[DFT (PBEsol)] LaTa3O9 (C2/m, #12), +1.6% uniaxial strain along [001] (remark: doubtful): harmonic average of the effective mass of holes over crystal directions = 1.596 m_e
[DFT-LDA] Fe2IrPd3Ni2 (Pmmm, #47): spin polarisation of the electronic states near the Fermi level = -27.18 %, maximum atom-resolved spin moment = 2.841 μ_B
[rSCAN] cubic LaAlO3 (Pm-3m), +1% biaxial strain in the (111) plane: calculated bandgap energy = 3.89 eV [measured: unstrained LaAlO3 (perovskite, R-3c): band gap = 5.6 eV]
[DFT (PBE)] Fe4Co3Pd (P4/mmm, #123), on the lattice of Fe4Co3Ni: net magnetic moment μ = 2.10 Bohr magnetons per atom
[PET-OMat-S (machine-learned potential)] Fe3CoB4 (Pm, #6), +3% uniaxial strain along [010], other dimensions held: E_strain = 9.279 meV/atom, uniaxial stress (tension positive) = 12.28 GPa
[HSE06@PBE] CsRbMg2I6 (P-6m2, #187): calculated Eg (direct) = 4.120 eV
[r2SCAN meta-GGA] Mn2FeVO6 (P4/mmm, #123): net magnetic moment μ = 1.33 Bohr magnetons per atom
[PBE+U] TbErFe2O6 (P1): volume = 12.8 Å^3/atom
[SevenNet-0 (machine-learned potential)] Mn3Fe4Ni (C2/m, #12) (remark: doubtful: it relaxed to a cell whose proportions differ from the given one's by over 8%): volume = 11.3 Å^3/atom
[r2SCAN meta-GGA] TaTiW5Mo (R3m, #160): N(E) within ~0.2 eV of EF = 0.549 states/eV per atom
[r2SCAN meta-GGA] half-Heusler YPdBi (F-43m, #216): VRH shear modulus G = 41.71 GPa, isotropic Young's modulus in the Voigt–Reuss–Hill (VRH) scheme = 107.8 GPa, elastic stiffness c11 = 138.8 GPa, elastic stiffness c12 = 60.27 GPa, elastic stiffness c44 = 43.41 GPa
[r2SCAN meta-GGA] TiNbCSi (R3m, #160): volumetric mass density = 5.524 g/cm3, avg. NN distance rNN = 2.287 Å, lattice parameter a = 3.080 Å, c-axis lattice parameter = 19.85 Å, mean bond length between the Ti site and its 3 nearest neighbours = 2.102 Å
[DFT (PBE)] Nb2AsP (Pc), at 6 GPa: first-shell As bond distance (max.) = 2.584 Å, relative volume change = -3.158 %
[MACE-MPA-0 (machine-learned potential)] orthorhombic La2Ti2O7 (Cmc21, #36): volume = 13.0 Å^3/atom [measured: La2Ti2O7 (P21): volume = 12.65 Å³/atom (diffraction)]
[DFT (PBEsol)] KScO2 (R-3m, #166), -3% uniaxial strain along [1-100]: softest optical mode frequency at q = 0 (negative if unstable) = 127.6 1/cm
[PBE+U] CoMn2ReO6 (P-1, #2): net magnetic moment μ = 0.20 Bohr magnetons per atom
[DFT (PBE)] BaCaHf2O6 (P4/mmm, #123), at 6 GPa: relative volume change = -3.455 %
[PET-MAD-S 1.6 (machine-learned potential)] TaNb7N8 (Fmm2, #42): formation enthalpy = -1.37 eV/atom
[vdW-DF2] Sr2TiFeO6 (Fm-3m, #225), +3% uniaxial strain along [110]: uniaxial stress (tension positive) = 2.220 GPa
[DFT (PBEsol)] BaPbZr2O6 (Cm): shortest bond length from Zr to its first coordination sphere = 2.039 Å, first-shell Zr bond distance (max.) = 2.157 Å
[PET-OMat-S (machine-learned potential)] tetragonal SrHfO3 (I4/mcm, #140), +1.5% biaxial strain in the (001) plane: volume = 14.2 Å^3/atom
[DFT (PBE)] MnVPAs (P3m1, #156): net magnetic moment μ = 0.41 Bohr magnetons per atom
[DFT-LDA] CdSnSbBi (Pmm2, #25), -1% biaxial strain in the (100) plane (remark: doubtful: it relaxed to a cell whose proportions differ from the given one's by over 8%): E_strain = 0.998 meV/atom, direction-averaged in-plane stress σip (positive for tension) = -0.643 GPa
[DFT-LDA] Ag3Cu3Sn2 (Pmm2, #25): volume = 15.8 Å^3/atom
[DFT (PBEsol)] MgSn3 (P63/mmc): softest optical mode frequency at q = 0 (negative if unstable) = 28.26 1/cm
[rSCAN] Co3Pt2Ni3 (P-4m2, #115), +0.8% biaxial strain in the (001) plane: net magnetic moment μ = 1.14 Bohr magnetons per atom
[HSE06@PBE] CaGeBr5Cl, sheet: calculated Eg (direct) = 2.947 eV
[GFN1-xTB (tight binding)] W2Se3S, 2D sheet, +2% uniaxial strain along a shortest lattice vector: calculated Eg (direct) = 1.945 eV
[PET-MAD-S 1.6 (machine-learned potential)] Na8InHg3Pb4 (P-6m2, #187), +3% biaxial strain in the (0001) plane: volume = 30.6 Å^3/atom
[DFT (PBE)] Zr3Hf3N8 (Imm2, #44): formation enthalpy = -1.53 eV/atom
[HSE06@PBE] willemite-II Si3N4, +2.25% shear strain between [001] and [110]: calculated bandgap energy = 5.38 eV [measured: unstrained Si3N4 (amorphous): band gap = 5.0 eV (approximate value)]
[SevenNet-l3i5 (machine-learned potential)] fluorite-type CoSi2 (Fm-3m), -1.5% biaxial strain in the (111) plane: softest optical mode frequency at q = 0 (negative if unstable) = 289.8 1/cm